Simulation summary

In experiments on unstrained TiH2 (Fm-3m), the resistivity is 71 μΩ cm (polycrystal, 298 K, AC impedance at 10 Hz). With GGA-PBEsol, we obtain for epsilon-titanium(II) hydride (+1.12% shear strain between [001] and [110]) a bulk resistivity at room temperature of 24 uOhm cm.